DFT results

Formula  Symmetry  Case  Functional  Volume [Å³ per atom]  lab value
CdPtSn2O6  Cmmm  at 3 GPa  PBEsol  12  -
HfTiIr$_{6}$  Fm$\bar{3}$m, cubic  -  PBEsol  15  -
rock-salt ZrO  Fm-3m  -  LDA  11  volume = 12.33 Å³/atom (diffraction)
vacancy-ordered double perovskite cesium tellurium chloride  Fm$\bar{3}$m, cubic  -  r2SCAN  33  volume = 31.69 Å³/atom (diffraction)